According to GGA-PBEsol, ScInZr2C4 (Cmmm) has a volume of 12.9 A^3/atom.
According to r²SCAN, HfAu2Zn (Fm-3m) has an E_form of -0.46 eV/atom.
According to HSE, SrAu3Zn2 (P6/mmm) has a calculated E_gap of 0.00 eV.
At the SOGGA level, cubic CuRuP (F4̄3m) (remark: without LO-TO splitting) shows a highest optical phonon frequency at Γ of 379 cm^-1.
According to optB88-vdW, orthorhombic CuCoWTi (Pmmm) (-1% uniaxial strain along [001]) has a calculated E_gap of 0.00 eV.
At the r²SCAN level, MnFeAl2 (P4/mmm) (+2% biaxial strain in the (100) plane) shows a magnetization M of 1.16 Bohr magnetons per atom. As measured, unstrained MnFeAl2 (alloy, Pm-3m) has a saturation moment per atom of 0.4725 μB (5 K, vibrating sample magnetometry).
At the vdW-DF-C09 level, trigonal RuLiF₆ (P312) (+2% biaxial strain in the (11-20) plane) shows a maximum site-projected spin moment of 1.965 Bohr magnetons, an energy difference ΔE with respect to the unstrained lattice of 1.972 meV per atom and a mean in-plane stress σ_∥ (positive = tensile) of 1.298 GPa.
According to TM, orthorhombic TaHfC₂ (Pmmn) (remark: doubtful: it includes the strain energy of another functional's geometry) has an E_form of -0.93 eV/atom.